Computed values

Task: estimate the r2SCAN result for B2 RhMn (+1.6% biaxial strain in the (110) plane).
Answer: density 9.308 g/cm3, average nearest-neighbor distance 2.611 Å, shortest center-to-vertex distance in the Mn coordination polyhedron 2.611 Å, maximum distance from Mn to its first-shell neighbors 2.659 Å and strain along the (110) plane normal -1.193 %

Q: What does HSE06 give for tetragonal Ag4LiF5 [I4/m] (remark: doubtful: this method may have relaxed the cell to another structure than the given one)?
A: The E_form is -1.43 eV atom⁻¹.

Q: What does PET-OMat-S (machine-learned potential) give for orthorhombic ordered In0.6Al0.4P0.8Sb0.2 [Imm2]?
A: The VRH shear modulus G is 31.30 GPa, the E_Hill is 80.04 GPa, the Poisson's ratio from the Hill-averaged bulk and shear moduli is 0.278, the empirically estimated Vickers hardness is 4.727 GPa, the aggregate compressional wave velocity V_P is 4.954 km/s and the polycrystalline transverse sound velocity is 2.745 km/s.

Q: What does PBE0-1/3 give for monoclinic AlGaSSe2 [Cc] (-1.5% biaxial strain in the (001) plane) (remark: without LO-TO splitting)?
A: The highest Γ-point phonon frequency is 497 cm^-1.

Task: estimate the BEEF-vdW result for tetragonal PdTa [P4/mmm].
Answer: lowest optical phonon frequency at Γ (imaginary shown as negative) 121.8 cm^-1

Q: What does PBEsol give for trigonal Zn6S3Se2Te [P3m1] (-0.75% biaxial strain in the (0001) plane)?
A: The volume per atom is 21.4 Å³ per atom.

Q: What does HISS give for monoclinic TiGeSi [C2/c]?
A: The theoretical VBM–CBM gap is 0.00 eV.

Task: estimate the r2SCAN result for tetragonal AlGa2PAs2 [I-4m2] (-0.8% biaxial strain in the (001) plane).
Answer: strain energy per atom 1.248 meV atom⁻¹ and mean in-plane normal stress in the tension-positive convention -1.077 GPa

Q: What does HSE06 give for beta-PbO2 [P4_2/mnm] (+0.75% uniaxial strain along [100])?
A: The volume per atom is 13.9 Å³ per atom.
Measurements on unstrained PbO2 (P42/mnm) find a volume of 13.87 Å³/atom (diffraction).

Task: estimate the r2SCAN result for tetragonal ordered Sc0.75Al0.25N [I4/mmm] (at 5 GPa) (remark: without LO-TO splitting).
Answer: highest Γ-point phonon frequency 629 cm^-1

Task: estimate the PBEsol result for hexagonal ZrSc2O [P6_3/mmc].
Answer: E_form -1.55 eV atom⁻¹

Task: estimate the PBEsol result for orthorhombic ordered Zn0.25Cd0.25Hg0.5Se0.25Te0.75 [Pmm2].
Answer: volume per atom 31.1 Å³ per atom

Q: What does r²SCAN+SOC give for tetragonal CuZr2As4 [P-4m2] (-0.75% biaxial strain in the (001) plane)?
A: The DOS within ~0.2 eV of E_F is 0.208 states/eV per atom, the strain energy per atom is 1.305 meV atom⁻¹ and the mean in-plane normal stress in the tension-positive convention is -1.372 GPa.

Q: What does WC give for tetragonal PbSrSe2 [P4/mmm]?
A: The bulk elastic modulus is 50 GPa.

Task: estimate the PBEsol result for tetragonal Al4Cu3Rh [P4/mmm] (remark: without LO-TO splitting).
Answer: highest Γ-point phonon frequency 367 cm^-1

Task: estimate the LDA result for tetragonal HfCo2Si2 [I4/mmm].
Answer: theoretical VBM–CBM gap 0.00 eV

Q: What does HSE06 give for orthorhombic ordered Hg0.25Zn0.75S [Amm2]?
A: The volume per atom is 21.4 Å³ per atom.

Task: estimate the LDA result for rhombohedral ordered MgSe0.5Te0.5 [R-3m] (+1% uniaxial strain along [1-100]).
Answer: volume per atom 22.4 Å³ per atom

Q: What does LDA give for tetragonal NiPd2Ta [P4/mmm] (-3.6% biaxial strain in the (001) plane)?
A: The volume per atom is 13.3 Å³ per atom.

Q: What does r²SCAN+rVV10 give for orthorhombic VTa5Se4 [Cmmm]?
A: The theoretical VBM–CBM gap is 0.00 eV.

Q: What does r2SCAN give for MnCoNi3 [Cm]?
A: The volume per atom is 11.3 Å³ per atom.

Q: What does PBEsol give for tetragonal HfVCN [I4_1md]?
A: The lowest optical phonon frequency at Γ (imaginary shown as negative) is 155.8 cm^-1.

Q: What does MACE-MPA-0 (machine-learned potential) give for Ta2HfW3 [Cmmm]?
A: The bulk elastic modulus is 259 GPa.

Q: What does MS-PBEl give for tetragonal TiCu2Ag2Se4 [I-42m]?
A: The effective mass of electrons is 0.82 mₑ.